Calculated properties

Within HSE06, Ti3Mo2Ni in P4/mmm is found to have a density of states within about 0.2 eV of the Fermi energy of 0.754 states/eV per atom. HfNb2Te6 in P-31m was studied in HSE06+D3(BJ), where its E_f equals -0.64 eV/atom. Within r2SCAN, MgScIrPt in F-43m (remark: without LO-TO splitting) is found to have a top zone-centre optical mode of 308 cm^-1. Within r2SCANh, AlN (aluminum nitride) (shear strain of +1.5% between the [0001] and [1-100] directions) is found to have a computed direct gap E_g,dir of 5.699 eV, an energy difference ΔE with respect to the unstrained lattice of 0.916 meV/atom and a shearing stress (τ) of 1.904 GPa. Experimentally, unstrained AlN (hexagonal, P63mc) has a band gap of 6.0 eV. Within r2SCAN+D3(BJ), TiAsPO6F2 in P3m1 (remark: doubtful: the cell and its end members may not have kept one structure) is found to have a TiP2O6F2–TiAs2O6F2 mixing energy (P-3m1 endmembers as reference) of 7.544 meV/atom. MgZn4SeTe4 in Imm2 was studied in PBEsol+U, where its m_e* equals 0.11 mₑ. Within r2SCAN+rVV10, V3MoSe2Te6 in P3m1 (on the lattice of W3MoSe2Te6) is found to have a computed electronic band gap of 0.00 eV. MgLaNi2As2 in P-3m1 was studied in PBEsol, where its elastic modulus C33 equals 149.5 GPa, its elastic modulus C44 equals 56.99 GPa, its Hill-averaged Poisson ratio equals 0.285, its aggregate compressional wave velocity V_P equals 5.160 km s⁻¹, its polycrystalline shear wave velocity equals 2.831 km s⁻¹ and its θ_D^el equals 366.3 K. Within RPA@r2SCAN, GeN in Pnnm is found to have an E_f of 0.00 eV/atom. Within MACE-MPA-0 (machine-learned potential), AuAlS2 in P42/m is found to have an E_f of -0.69 eV/atom. Within optB88-vdW, Sr4GeTe5 in I4/mmm (at the lattice parameters of Sr4SnTe5) is found to have a computed direct gap E_g,dir of 1.249 eV. Within HSE06, Cu3Ti-type Cu3Sn is found to have a volume of 14.4 Å³ per atom. In the lab, it shows a volume of 14.05 Å³/atom (diffraction).